GdMn2Si2 (I4/mmm): theory against experiment

Lattice constant c: lab: 10.468 Å (powder X-ray diffraction); 10.47 Å (X-ray diffraction) | calculated: PBEsol 10.26 Å
Net moment: lab: 0.9 μB (saturation moment per atom, tetragonal ThCr2Si2-type, 5 K, vibrating sample magnetometry) | calculated: HSE03 2.789 μB/atom; PBEsol 2.068 μB/atom; SOGGA 2.075 μB/atom; PBEsol+SOC 2.055 μB/atom; mBEEF 2.274 μB/atom; HSE06 2.797 μB/atom; optPBE-vdW 2.058 μB/atom; r²SCAN 2.348 μB/atom
Lattice constant a: lab: 3.947 Å (X-ray diffraction); 3.951 Å (ThCr2Si2 type, powder, X-ray diffraction) | calculated: PBEsol 3.858 Å